First-principles data

Crystal, Space group, System, Method, Remark, Result, experimental value
hafnium titanium oxide HfTi3O8, Cmmm, -, HSEsol, -, computed smallest direct gap 3.567 eV, -
AlPO4, P63mc, +2.4% biaxial strain in the (0001) plane, HSE06@PBE, -, computed smallest direct gap 6.900 eV, -
Pb2SnGe, P-4m2, -, WC, -, volume 35 Å³/atom, -
WMo, Cmmm, -, DFT-PBE, -, lowest optical phonon at the zone centre (negative if imaginary) 137.2 cm⁻¹, -
magnesium tin sulfide MgSnS2, P4mm, -, DFT-r2SCAN, doubtful, hole mass (harmonic mean over directions) 0.735 m_e, -
Ni2AsBr, P-4m2, "+3.6% uniaxial strain along [100], other dimensions held", AM05+U, doubtful: the gap is so narrow that the bands may be crossed or inverted, computed band gap 0.1 eV, -
niobium sulfide Nb2S5, Cmmm, -, DFT-PBE, -, volume 25 Å³/atom, -
cesium sodium chromium fluoride Cs2NaCrF6, R-3m, -, DFT-r2SCAN, -, largest spin moment on one atom 2.870 μB, -
GeBiSbTe4, C2/m, +2% biaxial strain in the (001) plane, DFT-PBE, -, "energy relative to the unstrained cell 5.149 meV/atom; mean in-plane stress, positive in tension 1.266 GPa", -
Sc6InAlN8, Pmmm, -, PET-OMat-S+D3(BJ) (machine-learned potential), -, bulk modulus 204 GPa, -
cobalt indium tin sulfide Co3InSnS2, R-3m, +0.75% shear strain between [11-20] and [0001], DFT-PBEsol, -, energy relative to the unstrained cell 0.171 meV/atom; shear stress 0.469 GPa, -
boron nitride, P63/mmc, -1% biaxial strain in the (0001) plane, vdW-DF-C09, doubtful, hole mass (harmonic mean over directions) 1.091 m_e, -
MnFeNi6, P4/mmm, -2% biaxial strain in the (001) plane, DFT-PBEsol, -, computed band gap 0.0 eV, -
hafnium molybdenum nitride HfMoN2, P-3m1, +1% biaxial strain in the (0001) plane, PET-OMat-S (machine-learned potential), -, volume 11 Å³/atom, -
indium niobium carbide InNbC2, P63mc, "-4.5% biaxial strain in the (0001) plane, other dimensions held", GLLB-SC, -, hole mass (harmonic mean over directions) 1.009 m_e, -
CdMnGeO5, C2/c, -, DFT-r2SCAN, -, magnetic moment 0.4 μB/atom, -
cubic trivanadium silicide, -, -0.5% biaxial strain in the (111) plane, DFT-PBEsol, without LO-TO splitting, highest zone-center phonon 360 cm-1, -
InGa2BP4, P3m1, -, DFT-PBE, -, density 4.078 g/cm³; mean distance to the nearest neighbour 2.264 Å; lattice constant a 3.789 Å; lattice constant c 12.74 Å; mean distance from the P site to its first shell of neighbours 2.330 Å, -
CsAlO2, Fd-3m, -, DFT-PBEsol, -, volume 17 Å³/atom, volume = 16.60 Å³/atom (diffraction)
α-MoO3, Pnma, -, rev-vdW-DF2, -, longest distance from Mo to its first shell of neighbours 1.947 Å, -
tantalum arsenide, Fm-3m, -, DFT-PBEsol, -, volume 18 Å³/atom, -
niobium molybdenum oxide NbMoO5, Amm2, -, DFT-PBE, -, density of states within about 0.2 eV of the Fermi level 0.261 states/eV per atom; spin polarisation near the Fermi level 19.28 %; largest spin moment on one atom 0.297 μB, -
bcc ruthenium, -, -, DFT (LDA), -, density of states within about 0.2 eV of the Fermi level 1.867 states/eV per atom; mean Fermi velocity 3.818 10⁵ m/s, -
barium antimonate, P-31m, -, MACE-MPA-0 (machine-learned potential), -, volume 16 Å³/atom, "volume = 15.59 Å³/atom (294 K, diffraction)"